Simulation summary

Formula, Symmetry, System, expt., Functional, Remark, Result
diamond cubic Si, Fd-3m, Se on Si's site next to Zn on Si's site, -, HSE06, -, association energy (energy released on pairing) for (Se_Si-Zn_Si)• formed from Se_Si•• + Zn_Si′ 1.92 eV; association energy (energy released on pairing) for (Se_Si-Zn_Si)× formed from Se_Si• + Zn_Si′ 2.42 eV
LaNiBN, P4/nmm, -, volume = 13.29 Å³/atom (diffraction), r2SCAN, -, volume 13.0 Å³/atom
(021)-oriented orthorhombic ScTa4B6 surface, Cmmm, "top layer a half-occupied layer of Sc, then Ta", -, r2SCAN, -, "shift of the outer Sc atoms toward the vacuum, relative to the slab midplane 0.03 angstrom"
monoclinic IGZO, P2/m, "H_i-Al_Zn complex, an ordered alloy", -, HSE06, -, association energy (energy released on pairing) for (Al_Zn-H_i)•• formed from Al_Zn• + H_i• -0.48 eV
Sr3Ag2Al7, R-3m, "(01-12) surface, ending in AgAl2 over Sr", -, r2SCAN, -, specific surface energy 0.85 J/m²
KNaTeO3·3H2O, P31c, "(10-10) surface, ending in half a plane of Te2O2 over H, from the bulk band edges", -, r2SCAN, -, electron affinity 1.51 eV
MgZn7O8, P3m1, "F on O's site, site 1a at 0 0 0.38, in the growth that favours it most", -, r²SCAN with HSE06 band edges, -, formation energy (EF = Eg/2) -0.27 eV
orthorhombic AgZnPS4, Pna2_1, point defect Vac_Zn, -, r²SCAN with HSE06 band edges, further charges may be stable, (0/-1) CTL above the VBM 1.07 eV; (0/-1) CTL below the CBM 2.33 eV; (-1/-2) CTL above the VBM 1.11 eV; (-1/-2) CTL below the CBM 2.29 eV
(001)-oriented monoclinic manganese selenite surface, P2_1/c, "top layer O, then Se, from the bulk band edges", -, HSE06, -, ionization potential (IP) 6.55 eV
(112)-oriented orthorhombic molybdenum nickel boride surface, -, "top layer B, then Mo", -, r2SCAN, -, electron work function 4.92 eV
Hf0.619W0.381Se2, P-3m1, random alloy, -, r²SCAN+rVV10, -, energy of mixing 19.2 meV/atom; regular-solution interaction parameter 0.244 eV per shared site; net spin magnetization 0.06 μB per atom; theoretical density 7.95 g/cm³; relative excess volume V^E/V_Vegard 0.3 %
rhombohedral barium arsenate, R-3m, -, density = 5.612 g/cm³ (trigonal), r2SCAN, -, energy above the convex hull 0.0 meV/atom; E_coh per atom 5.18 eV per atom; theoretical density 5.57 g/cm³
triclinic Sr3Ge2B6O16, P-1, "point defect Vac_O, site 2i at 0.33 0.93 0.2, in the growth that favours it most", -, r²SCAN with HSE06 band edges, further charges may be stable, defect formation energy of the +2 charge state for EF at the valence band edge -4.17 eV; defect formation energy of the +1 charge state for EF at the valence band edge -0.28 eV; defect formation energy of the 0 charge state for EF at the valence band edge 3.46 eV
(011)-oriented orthorhombic C7H6NNaO3S2 surface, P2_12_12_1, "top layer H, then O (out of NaCHO2N), CH, O, S (out of CS), a half-occupied layer of C2H4, C (out of CS), C2HO, NaCHON (out of NaCHO2N), C and C2H2S, from the bulk band edges", -, HSE06, -, electron affinity 3.30 eV
zinc blende indium antimonide, -, point defect Mg_In, "InSb (F-43m): defect level above the valence band = 0.0099 eV (for Mg, acceptor)", r²SCAN+rVV10 with HSE06 band edges, -, (0/-1) CTL above the VBM 0.02 eV; (0/-1) CTL below the CBM 0.35 eV
tetragonal ordered Mg0.5Cd0.25Zn0.25Se, I-42m, "point defect Vac_Mg, in the growth that favours it most", -, r²SCAN+rVV10 with HSE06 band edges, further charges may be stable, defect formation energy of the +4 charge state for EF at the valence band edge 1.90 eV; defect formation energy of the +3 charge state for EF at the valence band edge 1.34 eV; defect formation energy of the +2 charge state for EF at the valence band edge 1.25 eV; defect formation energy of the 0 charge state for EF at the valence band edge 2.42 eV; defect formation energy of the -1 charge state for EF at the valence band edge 3.07 eV; defect formation energy of the -2 charge state for EF at the valence band edge 4.62 eV
rhombohedral La3YO6, R-3, "O vacancy (Vac_O) diffusion, ion charge: -2, path: the easiest that leads in all three directions", -, r²SCAN on a learned potential's paths, -, migration energy for three-dimensional diffusion 0.76 eV
delafossite silver indium oxide, -, point defect Sn_In, -, HSE06, -, (+1/0) CTL above the VBM 1.56 eV; (+1/0) CTL below the CBM 0.06 eV
tetragonal Al2GeSe, I-42d, "point defect N_Se, in the growth that favours it most", -, r²SCAN with HSE06 band edges, -, defect formation energy of the 0 charge state for EF at the valence band edge 2.93 eV; defect formation energy of the -1 charge state for EF at the valence band edge 2.98 eV
(10-10)-oriented hexagonal BaPd3Cu2 surface, P6/mmm, "top layer a half-occupied layer of BaPd, then Cu", -, r2SCAN, -, tensile surface stress τ averaged over in-plane directions 1.8 N/m
K3DyAs2S8, C2/c, "(010) surface, ending in K (out of KS2) over half a plane of K, 2 S (out of KS2) and 2 As, from the bulk band edges", -, HSE06, 4f levels left out, ionization potential (IP) 5.10 eV
hexagonal lanthanum oxide, -, point defect N_O, -, PBE0, the host may rearrange around N_O(+7); N_O(+7) may not be converged; the host may rearrange around N_O(+5); N_O(+5) may not be converged, (+7/+5) CTL above the VBM 0.96 eV
monoclinic diindium pentatelluride, C2/c, -, -, r²SCAN+rVV10, -, E_exfol 18.7 meV/Å²; energy of exfoliation 96 meV/atom; ionisation energy I of the free-standing layer 5.22 eV
tetragonal strontium lanthanum gallate, I4mm, "point defect H_i, in the growth that favours it most", -, r²SCAN with HSE06 band edges, -, defect formation energy of the +1 charge state for EF at the valence band edge -1.63 eV; defect formation energy of the -1 charge state for EF at the valence band edge 5.09 eV
indium oxide, -, "Mg diffusing interstitially, bixbyite, q = +2", -, r2SCAN, this method missed its lab check, activation energy for 3D migration 1.16 eV
(001)-oriented tetragonal ordered AlSb0.5As0.5 surface, I-42d, "top layer a half-occupied layer of Al, then SbAs", -, r²SCAN+rVV10, -, specific surface energy 1.11 J/m²
monoclinic Ba3P2Se8, P2_1/c, "point defect Se_i, in the growth that favours it most", -, r²SCAN+rVV10 with HSE06 band edges, -, defect formation energy of the +2 charge state for EF at the valence band edge 0.32 eV; defect formation energy of the +1 charge state for EF at the valence band edge 0.84 eV; defect formation energy of the 0 charge state for EF at the valence band edge 1.06 eV; defect formation energy of the -2 charge state for EF at the valence band edge 4.19 eV
Cu2CdGeTe2S2, C2, Ge vacancy, -, HSE06, -, (+2/+1) CTL above the VBM 0.36 eV; (+2/+1) CTL below the CBM 0.68 eV; (-1/-2) CTL above the VBM 0.77 eV; (-1/-2) CTL below the CBM 0.28 eV
(110)-oriented tetragonal HfTi4Bi4 surface, I4/m, "top layer Bi, then Ti", -, r2SCAN, -, "shift of the outer Bi atoms toward the vacuum, relative to the slab midplane 0.01 angstrom"
tetragonal Ba2Mn3Sb2O2, I4/mmm, isolated Ag impurity, -, r2SCAN, it replaces Mn; with a chemical potential of -0.07 eV for the replaced atom, ΔH_sol (elemental solute reference) 0.03 eV
chalcopyrite beryllium silicon nitride, -, point defect Vac_N, -, HSE06, further charges may be stable, (+3/+1) CTL above the VBM 0.80 eV; (+3/+1) CTL below the CBM 4.07 eV; (+1/0) CTL above the VBM 4.57 eV; (+1/0) CTL below the CBM 0.30 eV
(130)-oriented orthorhombic Sc4BiS2 surface, Cmcm, "top layer Bi, then Sc", -, r2SCAN, -, electron work function 3.34 eV